DFT results

At the HSE06 hybrid DFT level, Ni2CuAl [I4/mmm] (-1% biaxial strain in the (001) plane) shows a V/N of 11.3 Å³/atom.

At the PBEsol+DMFT level, the Fe-Co-Ga compound FeCo2Ga [Fm-3m, cubic] (under biaxial strain of +2.4% in the (001) plane) shows a max. long-lived d moment (PM state) of 2.587 Bohr magnetons and a highest instantaneous on-site magnetic moment of the d electrons of 2.790 Bohr magnetons.

According to HSE06 hybrid DFT, monoclinic BaCO3 has a theoretical bandgap of 6.29 eV.

According to HSE06 hybrid DFT, the La-Zn-Ga compound LaZnGa2 [R-3m, rhombohedral] has a V/N of 22.0 Å³/atom.

In the lab, unstrained ZnS (β, F-43m) shows a band gap of 3.66 eV. According to vdW-DF3-opt1, zinc-blende ZnS [F-43m] (+0.8% biaxial strain in the (110) plane) has a theoretical minimum vertical band gap of 1.917 eV.

At the EAM (force field) level, the Ni-Al compound Ni2Al [Cmc2_1, orthorhombic] (under an applied pressure of 5 GPa) (remark: without LO-TO splitting) shows a top zone-centre optical mode of 401 1/cm.

At the GLLB-SC level, PbMgSSe [C2/m] shows a hole eff. mass (directional harmonic avg.) of 0.677 mₑ.

According to r2SCAN meta-GGA, the W-Ag-Cu compound WAg2Cu [P4/mmm, tetragonal] has a formation energy of 0.47 eV per atom.

According to r2SCAN meta-GGA, the La-Ag-Au-Al compound La8AgAuAl2 [I4/mmm, tetragonal] (under +1.5% shear between [100] and [001]) has an average nearest-neighbor distance of 3.234 Å, a distance from silver to the closest atom in its first coordination shell of 3.251 Å and a longest Ag–neighbour distance in the first coordination sphere of 3.290 Å.

According to B3LYP, strontium magnesium arsenide (SrMg2As2) [P-3m1, trigonal] ([0001] axis strained uniaxially by +4.5%) has a theoretical minimum vertical band gap of 2.608 eV.

According to r2SCAN meta-GGA, Li2Ca4PNSe2 [I4/mmm, tetragonal] has a density of 2.871 g/cm3, an average nearest-neighbor distance of 2.418 Å, a lattice constant a of 7.219 Å, a lattice parameter c of 8.370 Å, an average distance from N to its 2 nearest neighbors of 1.904 Å and an average distance from P to its 2 nearest neighbors of 2.281 Å.

According to HISS+SOC, potassium rubidium aluminum telluride (KRbAl2Te4) [P2/m, monoclinic] has a theoretical minimum vertical band gap of 2.823 eV.

According to DFT (PBEsol), barium lanthanum carbide (Ba3LaC4) [I4/mmm, tetragonal] has a Hill shear modulus of 21.33 GPa, a modulus of elasticity (Hill average) of 55.96 GPa, a c11 of 69.74 GPa, a c12 of 43.39 GPa, a c13 of 35.17 GPa and a c33 of 79.21 GPa.

According to rSCAN, MgScZnPt [P4mm] has a theoretical bandgap of 0.00 eV.

At the EAM (force field) level, the Ta-Pd-Au-Al compound Ta2PdAuAl2 [C2/m, monoclinic] (remark: doubtful: it relaxed to a cell whose proportions differ from the given one's by over 8%) shows a V/N of 17.2 Å³/atom.

According to MS2, the Ti-Ag-Al compound TiAgAl2 [P4/mmm, tetragonal] has a D(E) averaged from about 0.2 eV below to about 0.2 eV above EF of 0.498 states/eV per atom and an avg. Fermi velocity vF of 4.184 10⁵ m/s.

At the DFT (PBEsol) level, Ti3Al5 [P4/mmm] shows a formation energy of -0.30 eV per atom.

At the HSEsol+SOC level, the Ag-Al compound AgAl7 [P2/m, monoclinic] shows a V/N of 16.2 Å³/atom.

At the rVV10 level, HfW3Se7Te [P3m1, trigonal] shows a D(E) averaged from about 0.4 eV below to about 0.4 eV above EF of 0.177 states/eV per atom.

At the PET-OMAD-S (machine-learned potential) level, Nb2V3Al [R-3m] (-1.2% biaxial strain in the (11-20) plane) (remark: without LO-TO splitting) shows a top zone-centre optical mode of 458 1/cm.

According to HSE06 hybrid DFT, TaZnAl2 [I4/mmm] (remark: doubtful: it includes the strain energy of another functional's geometry) has a formation energy of -0.23 eV per atom.

According to PET-OMat-S+D3(BJ) (machine-learned potential), ordered BaSe0.8Te0.2 [I4/m, tetragonal] has a V/N of 37.4 Å³/atom.

According to DFT-LDA, Tl2Ga2S2TeSe [Pm, monoclinic] (remark: doubtful: the gap is so narrow that the bands may be crossed or inverted) has a theoretical minimum vertical band gap of 0.744 eV.

At the HSE06 hybrid DFT level, Ge2C3 [R3m, rhombohedral] shows a theoretical minimum vertical band gap of 0.620 eV.

At the PET-OMAD-S (machine-learned potential) level, ordered ScTe0.5Se0.5 [P-6m2, hexagonal] shows a V/N of 22.1 Å³/atom.

At the r²SCAN+SOC level, Al3B3As4Sb2 [P3m1, trigonal] (under biaxial strain of +0.75% in the (0001) plane) shows a V/N of 20.2 Å³/atom.

At the r2SCAN meta-GGA level, magnesium cadmium zinc oxide (Mg4CdZnO6) [P-3m1, trigonal] ([0001] axis strained uniaxially by -1.6%) shows a theoretical minimum vertical band gap of 2.933 eV.

At the rVV10 level, SnPt2S4Se2 [P3m1, trigonal] shows a formation energy of -0.40 eV per atom.

When KInSe2 (C2/c) is measured, the optical gap is 2.71 eV (at an unstated temperature, from a Tauc plot of absorption, on a film). At the HSE06 hybrid DFT level, KInSe2 [P-3m1] (on the lattice of KScSe2) shows a theoretical bandgap of 2.16 eV.

At the DFT (PBEsol) level, IrRh7 [Fm-3m] shows a V/N of 13.6 Å³/atom.

According to HSE06 hybrid DFT, Ba2CdB2O6 [C2/m] (+2% uniaxial strain along [010]) has a theoretical bandgap of 5.08 eV.

At the HSE06 hybrid DFT level, the Sc-Ni-Zn compound Sc3Ni2Zn [P4/mmm, tetragonal] (under biaxial strain of +2.4% in the (100) plane) (remark: without LO-TO splitting) shows a top zone-centre optical mode of 257 1/cm.